Calculated properties

DFT-r2SCAN gives a (110) slab of KHg₂ (Imma) (10.8-Å-thick slab) a work function of 2.7 eV.
PBE+D3(BJ) gives a (110) slab of zinc-blende aluminium arsenide (8.0-Å-thick slab) an electron affinity of 4.2 eV. When AlAs (F-43m) is measured, the electron affinity is 3.5 eV (300 K).
DFT-PBEsol gives TaW₂N₃ (Pm) a volume of 10 Å³/atom.
PBE+D3(BJ) gives W₃MoS₄O₄ (Cm) a hole mass (harmonic mean over directions) of 0.525 m_e and an energy of mixing from W3MoS8 and W3MoO8 in the Imm2 structure of 54.92 meV/atom.
HSE06@PBE gives hexagonal caesium magnesium chloride a calculated widest gap near the Fermi level of 6.481 eV and a calculated gap between filled and empty levels of 6.481 eV. In the lab, it shows a band gap of 8.5 eV.
optB88-vdW predicts that a (112̄0) slab of ZrNbC₂ (R3̄m) (9.6-Å-thick slab) (remark: doubtful: it includes the strain energy of another functional's geometry) has a surface energy of 3.4 J/m2.
DFT-r2SCAN predicts that a Hg-for-Al substitution (Hg_Al) (next to 2 As and 2 P) in Al₄PAs₃ (Amm2) (1 out of 32) has a substitution energy of 2.4 eV.
DFT-PBE gives Co₂HfSi₂ (I4/mmm) a formation energy of -0.8 eV/atom.